PBEsol predicts that Ca2 Pd3 Si1 in No. 166 has an average volume per atom of 18 Å3/atom.
AM05 gives As4 Ge1 Hg2 Sn1 in No. 121 an average volume per atom of 27 Å3/atom.
vdW-DF2 gives Cs2 H4 Pb1 in No. 139 an average volume per atom of 26 Å3/atom.
HSE06 predicts that Cu2 S2 Sr1 in No. 139 has an average volume per atom of 18 Å3/atom.
HSE06 predicts that NaCeSe2 in R-3m has an average volume per atom of 28 Å3/atom.
HISS predicts that Cu2 I4 Mg1 in No. 121 has an average volume per atom of 33 Å3/atom.
r²SCAN gives Bi2 Li2 Pb1 Sr1 in No. 164 an average volume per atom of 28 Å3/atom.
PBE0-1/3 predicts that NaClF6 in R-3 has an average volume per atom of 13 Å3/atom.
r²SCAN predicts that La5 Mg4 Y3 in No. 139 has an average volume per atom of 32 Å3/atom.
rigid-ion Morse (force field) predicts that Ca3 Mg1 O4 in No. 65 has an average volume per atom of 13 Å3/atom.
r2SCAN+D3(BJ)-ATM predicts that Hf2 Pt1 S5 Se1 in No. 156 (-1% uniaxial strain parallel to [1-100]) has an average volume per atom of 22 Å3/atom.
LAK predicts that silver fluoride in No. 194 (biaxially strained by +1.2% in the (0001) plane) has an average volume per atom of 15 Å3/atom. In the lab, unstrained AgF (Fm-3m) shows a volume of 14.89 Å³/atom (diffraction).
HISS gives Ba2 Cu3 S5 in No. 65 (remark: doubtful: it relaxed to a cell whose proportions differ from the given one's by over 8%) an average volume per atom of 25 Å3/atom.
r2SCAN+SOC predicts that Ca3 Pt6 Sc1 Y2 in No. 5 has an average volume per atom of 22 Å3/atom.
r²SCAN gives Zn7Se2Te5 in R3m an average volume per atom of 27 Å3/atom.
r²SCAN predicts that ordered Hg0.5Zn0.5Te in No. 160 has an average volume per atom of 32 Å3/atom.
vdW-DF3-opt1 predicts that C4 Ca3 Fe4 La1 in No. 107 has an average volume per atom of 16 Å3/atom.
LDA predicts that Mg1 Se3 Te2 Zn4 in No. 160 (biaxially strained by -2% in the (0001) plane) has an average volume per atom of 24 Å3/atom.
LDA predicts that Ca1 F1 H2 Rb1 in No. 123 (+0.8% uniaxial strain parallel to [100]) has an average volume per atom of 17 Å3/atom.
rev-vdW-DF2 gives Au1 C1 Mo2 in No. 160 an average volume per atom of 14 Å3/atom.
PBEsol gives C1 Si7 in No. 8 an average volume per atom of 17 Å3/atom.
HSEsol predicts that NiPtSn2 in P-3m1 has an average volume per atom of 18 Å3/atom.
PET-OMAD-S (machine-learned potential) gives Al2 Ga5 In1 Sb8 in No. 160 an average volume per atom of 29 Å3/atom.
r²SCAN gives monoclinic aluminum niobate an average volume per atom of 12 Å3/atom.
HSE06 predicts that ordered In0.75Al0.25P in No. 160 has an average volume per atom of 24 Å3/atom.
r²SCAN gives Al1 In1 Mg1 O4 in No. 160 (+1% uniaxial strain parallel to [0001]) an average volume per atom of 11 Å3/atom.
r2SCAN+D3(BJ) predicts that Sr2MgMoO6 in I4/m has an average volume per atom of 12 Å3/atom. Experimentally, Sr2MgMoO6 (P-1) has a volume of 12.29 Å³/atom (diffraction).
HISS+SOC predicts that Ga5 Nb2 Zn1 in No. 65 has an average volume per atom of 15 Å3/atom.
r2SCAN+rVV10 predicts that Ca2 N2 Pt1 in No. 139 has an average volume per atom of 16 Å3/atom.
r²SCAN predicts that Y5N in C2/m has an average volume per atom of 27 Å3/atom.
PET-OMat-S (machine-learned potential) gives cadmium metaborate in No. 66 an average volume per atom of 10 Å3/atom.
LDA predicts that Au1 B1 in No. 164 has an average volume per atom of 12 Å3/atom.